DFT results

Ag2In2Zr2Te3Se3 (space group Pm) by PET-MAD-S 1.6 (machine-learned potential) → mean atomic volume 28.2 A^3/atom
FeCu4In (space group F-43m) by GAM (remark: not the ground state) → mean atomic volume 14.5 A^3/atom
ZnN6 (space group C2), +3% uniaxial strain along [100] by r2SCAN → ε_s 5.0
wurtzite InSb (space group P63mc), +0.75% uniaxial strain along [0001] by HSE06 → mean atomic volume 35.2 A^3/atom; vs measured: unstrained InSb (F-43m): volume = 33.85 Å³/atom (diffraction)
GeSi7 (space group Cm) by r2SCAN → mean atomic volume 20.4 A^3/atom
Ga5P2Sb3 (space group R3m) by PBEsol → modulus of rigidity (Hill average) 36.41 GPa, VRH-averaged elastic modulus E 90.95 GPa, stiffness matrix element C11 113.3 GPa, stiffness matrix element C12 35.11 GPa, stiffness matrix element C13 29.82 GPa, stiffness matrix element C33 127.4 GPa
K2Cu2SSe (space group Amm2) by r2SCAN → electron effective mass 0.38 mₑ
MgCd4SSe4 (space group Imm2) by r2SCAN → frequency of the lowest Γ-point optical mode (negative values denote imaginary frequencies) 35.81 cm⁻¹, lattice thermal conductivity at 300 K, averaged over x, y and z 5.146 W m⁻¹ K⁻¹, orientation-averaged phonon thermal conductivity at 300 K for isotopically pure material 5.248 W m⁻¹ K⁻¹
wurtzite manganese(II) oxide by TPSS (remark: not the ground state) → mean atomic volume 13.6 A^3/atom; vs measured: volume = 13.26 Å³/atom (diffraction)
Sn4Si3C (space group P3m1) by HSE06 → mean atomic volume 24.2 A^3/atom
Cs2PbClI3Br2 (space group Fmm2) by PET-OMat-S (machine-learned potential) (remark: doubtful: the cell and its end members may not have kept one structure) → energy of mixing ΔE_mix (reference states: Cs2PbClBr5 and Cs2PbClI5, both in space group I4mm) 2.513 meV atom⁻¹
InAlSb2 (space group P3m1), -1.5% (0001) biaxial strain by PBEsol → ΔE vs. the undeformed cell 4.781 meV atom⁻¹, direction-averaged in-plane stress σ_ip (positive for tension) -1.635 GPa